Formula & Symmetry & System & experimental value & Functional & Remark & Result \\
\hline
orthorhombic NbWO4 & Cmmm & - & - & DFT-PBE & - & theoretical density 8.094 g/cm3; ⟨d_NN⟩ 2.009 Å; lattice parameter a 7.037 Å; b-axis lattice constant 7.101 Å; unit-cell edge length c 2.798 Å; mean bond length between the W site and its 6 nearest neighbours 2.027 Å \\
orthorhombic ordered Ta5Ge2.5Si0.5 & Fmm2 & under biaxial strain of +2.4% in the (001) plane, other dimensions fixed & - & DFT-PBEsol & - & density of states within about 0.4 eV of the Fermi energy 0.397 states/eV per atom; E(ε) − E(0) 27.02 meV atom⁻¹; mean biaxial stress (tension positive) 10.66 GPa \\
orthorhombic AlC2N & P222_1 & - & - & SevenNet-0 (machine-learned potential) & - & θ_D from elastic constants 896.7 K \\
Sb6SSe4Te4 & - & two-dimensional (2D) nanosheet & - & PBEsol0 & - & theoretical electronic band gap 1.5 eV \\
triclinic Na4Mg2SeS3 & P1 & - & - & LAK & doubtful: it includes the strain energy of another functional's geometry & ΔE vs. Fmm2 order 0.250 meV atom⁻¹ \\
PbI2 & - & two-dimensional (2D) nanosheet & - & revPBE & - & ionization potential 6.3 eV \\
trigonal CdZn5S6 & P3m1 & (0001) biaxial strain, ε = +3% & - & Stillinger-Weber (force field) & - & E(ε) − E(0) 15.53 meV atom⁻¹; mean biaxial stress (tension positive) 4.184 GPa \\
GeSi3 & Pmn21 & - & Si0.75Ge0.25 (diamond-type random alloy, Fd-3m): highest zone-centre phonon = 502 cm⁻¹ (film, 300 K, Raman scattering) & DFT (LDA) & without LO-TO splitting & ω_max(Γ) 499 cm^-1 \\
monoclinic NiCu2Al & P2/m & - & - & DFT-PBEsol & - & formation energy -0.2 eV per atom \\
tetragonal In2AlSbAs2 & I-4m2 & - & - & PET-OMat-S (machine-learned potential) & - & lowest zone-centre optic mode frequency (negative when imaginary) 42.23 cm^-1 \\
monoclinic Bi2AsPO8 & C2 & - & - & PBE0@PBE & - & theoretical electronic band gap 5.5 eV \\
trigonal InAlPAs & P3m1 & - & - & DFT-PBE & - & formation energy -0.4 eV per atom \\